- Cs2AsP2 in Fmmm: HSE calculated smallest direct gap 1.28 eV
- M′-neodymium tantalate: HSE (remark: 4f levels left out) calculated smallest direct gap 5.98 eV, calculated band gap in the presence of spin-orbit coupling 5.57 eV
- InAlO3 in P6_3/mmc: HSEsol calculated smallest direct gap 4.51 eV, crystal density 5.94 g cm⁻³, energy relative to the most stable decomposition products 38 meV per atom
- ordered MgSe0.5S0.5 in P-4m2: HSE calculated smallest direct gap 3.86 eV
- MgZnSi2As4 in I-4: r2SCANh calculated smallest direct gap 1.93 eV, calculated band gap in the presence of spin-orbit coupling 1.87 eV, crystal density 4.14 g cm⁻³, energy relative to the most stable decomposition products 13 meV per atom
- huntite CaMg3(CO3)4: HSE calculated smallest direct gap 7.04 eV
- YAgTe2 in P-42_1m: HSE calculated smallest direct gap 1.48 eV, calculated band gap in the presence of spin-orbit coupling 1.39 eV
- ErAgS2 in I41md: HSE (remark: 4f levels left out) calculated smallest direct gap 3.25 eV
- ordered TlSe0.5S0.5 in Fmmm: r²SCAN calculated smallest direct gap 1.13 eV
- RbCN3H4 in Pnma: HSE calculated smallest direct gap 5.41 eV, calculated band gap in the presence of spin-orbit coupling 5.41 eV
- sodium trivanadate in P2_1/m: HSE calculated smallest direct gap 3.36 eV
- Sc2HfO5 in Cmc2_1: HSE calculated smallest direct gap 6.58 eV, calculated band gap in the presence of spin-orbit coupling 6.48 eV
- ordered BaZr0.5Ti0.5O3 in Fm-3m: HSE calculated smallest direct gap 3.87 eV, calculated band gap in the presence of spin-orbit coupling 3.85 eV [experiment: BaZr0.5Ti0.5O3 (alloy, Pm-3m): band gap 3.3 eV (diffuse reflectance)]
- monoclinic AlNbO4 in C2/m: HSE calculated smallest direct gap 5.37 eV, calculated band gap in the presence of spin-orbit coupling 5.12 eV
- ScGeTe3 in R-3: HSE calculated smallest direct gap 1.56 eV, calculated band gap in the presence of spin-orbit coupling 0.83 eV
- CrSiS3 in R-3: HSE calculated smallest direct gap 2.53 eV